Calculated properties

Q: What does r2SCAN+rVV10 give for the tungsten molybdenum telluride WMo3Te8 (Imm2)?
A: The length of lattice vector a is 3.544 Å, the unit-cell edge length b is 28.34 Å, the lattice parameter c is 6.134 Å, the ρ is 8.044 g/cm³, the mean nearest-neighbor separation is 2.721 Å and the smallest first-neighbour distance of molybdenum is 2.721 Å.

Q: What does DFT-r2SCAN give for Au2Tl2Se3S (Amm2) (under uniaxial strain of -1.2% in the [010] direction)?
A: The length of lattice vector a is 3.627 Å, the unit-cell edge length b is 10.77 Å, the lattice parameter c is 11.05 Å, the ρ is 8.245 g/cm³, the mean nearest-neighbor separation is 2.679 Å and the smallest first-neighbour distance of sulfur is 2.395 Å.

Q: What does DFT-r2SCAN give for the tantalum niobium carbide Ta3NbC2 (Pm)?
A: The length of lattice vector a is 4.952 Å, the unit-cell edge length b is 3.117 Å, the lattice parameter c is 5.398 Å, the ρ is 13.15 g/cm³, the mean nearest-neighbor separation is 2.189 Å and the angle between the a and c axes of the conventional cell is 90.03 degrees.

Q: What does DFT-r2SCAN give for perovskite lanthanum yttrium oxide (ε_biax = +1.2% in the (001) plane)?
A: The length of lattice vector a is 6.162 Å, the unit-cell edge length b is 8.629 Å, the lattice parameter c is 5.823 Å, the ρ is 5.917 g/cm³, the mean nearest-neighbor separation is 2.283 Å and the smallest first-neighbour distance of yttrium is 2.244 Å.
When LaYO3 (orthorhombic perovskite, Pnma) is measured, a = 5.89, b = 6.086, c = 8.511 Å (Pbnm setting, on the paper's own axes).

Q: What does DFT-r2SCAN give for ε-InAu3 (at p = 9 GPa) (remark: doubtful: the k-mesh, or the interpolation on it, may be too coarse)?
A: The length of lattice vector a is 4.645 Å, the unit-cell edge length b is 5.864 Å, the lattice parameter c is 5.091 Å, the mean nearest-neighbor separation is 2.868 Å, the smallest first-neighbour distance of gold is 2.867 Å and the longest Au bond length in the first coordination shell is 2.958 Å.
Measurements on InAu3 (Pmmn) find a = 4.746, b = 5.864, c = 5.168 Å (X-ray diffraction, on the paper's own axes).

Task: estimate the DFT-r2SCAN result for MnAgZnIn intermetallic (P4mm) (under uniaxial strain of -1.5% in the [110] direction).
Answer: length of lattice vector a 3.072 Å, lattice parameter c 7.127 Å, ρ 8.466 g/cm³, mean nearest-neighbor separation 2.711 Å, smallest first-neighbour distance of silver 2.715 Å and longest Ag bond length in the first coordination shell 3.147 Å

Task: estimate the DFT-PBEsol result for the silver germanide Ag2Ge (P-1).
Answer: length of lattice vector a 4.027 Å, unit-cell edge length b 5.017 Å, lattice parameter c 5.810 Å, ρ 9.376 g/cm³, mean nearest-neighbor separation 2.825 Å and Ge–neighbour distance averaged over the 12 closest atoms 2.894 Å

Task: estimate the DFT-r2SCAN result for In2SnPb (I-4m2).
Answer: length of lattice vector a 5.012 Å, lattice parameter c 8.934 Å, ρ 8.221 g/cm³, mean nearest-neighbor separation 3.357 Å, smallest first-neighbour distance of indium 3.357 Å and longest In bond length in the first coordination shell 3.544 Å

Q: What does HSE06+D3 give for AuCN (P6mm)?
A: The length of lattice vector a is 3.550 Å, the lattice parameter c is 5.070 Å, the ρ is 6.691 g/cm³ and the mean nearest-neighbor separation is 1.414 Å.
In experiments on it, a = 3.395, c = 5.08 Å (hexagonal) and the density is 7.12 g/cm³ (hexagonal).

Task: estimate the DFT-r2SCAN result for germanium dioxide (Ima2) (under uniaxial strain of -2% in the [100] direction) (remark: doubtful: two programs disagree under PBEsol).
Answer: length of lattice vector a 10.68 Å, mean nearest-neighbor separation 1.735 Å, smallest first-neighbour distance of germanium 1.726 Å and longest Ge bond length in the first coordination shell 1.751 Å

Task: estimate the DFT-r2SCAN result for scandium(III) selenide (R-3c).
Answer: length of lattice vector a 6.743 Å, lattice parameter c 18.50 Å, ρ 4.470 g/cm³ and mean nearest-neighbor separation 2.681 Å
When Sc2Se3 (Sc2S3 type, orthorhombic, Fddd) is measured, the density is 4.55 g/cm³ (298 K).

Task: estimate the DFT-r2SCAN result for Cu3Ni3Sn2 intermetallic (Fmmm).
Answer: length of lattice vector a 7.309 Å, unit-cell edge length b 7.493 Å, lattice parameter c 7.708 Å, ρ 9.505 g/cm³, mean nearest-neighbor separation 2.617 Å and smallest first-neighbour distance of copper 2.617 Å